* MgRbSbBr6 (P312), (11-20) facet, 10.6 Å thick film: hybrid DFT (HSE06) mean distance to the closest neighbouring atom 2.684 Å, z_max − z_min of the slab's atomic positions 10.71 Å, shortest interatomic distance 2.447 Å
* PbNiTh (F-43m), (110) facet, 11.6 Å thick film: TM electron work function 3.54 eV
* GaPd2Ba (Pmmn): hybrid DFT (HSE06) (remark: doubtful: it includes the strain energy of another functional's geometry) E_form -0.84 eV/atom
* TiSn2O4 (P42/mbc): hybrid DFT (HSE06) computed largest Eg near the Fermi energy 2.061 eV, computed energy gap between occupied and unoccupied states 2.061 eV [observed: optical gap 1.5 eV (roughly, the onset of the photovoltage, at an unstated temperature, by surface photovoltage spectroscopy, on a powder)]
* Zn3AuRhIrZr3 (P3), Li(Zn), 1 of 9 replaced: DFT (r2SCAN) energy of substitution 0.49 eV
* Al2Sr3Ge2, (010) surface slab, around 7 Å in thickness: DFT (PBEsol) a 4.205 Å, lattice constant b 19.14 Å, mean distance to the closest neighbouring atom 2.829 Å, thickness d from the bottommost to the topmost atom 5.325 Å
* Cu2SiS2Se (Imm2), (010) facet, 11.0 Å thick film: hybrid DFT (HSE06) IP 5.26 eV
* Ta4SrO11 (P6322), Sc(Ta) (site 1 of 2), 1 of 8 replaced: DFT (r2SCAN) energy of substitution 4.60 eV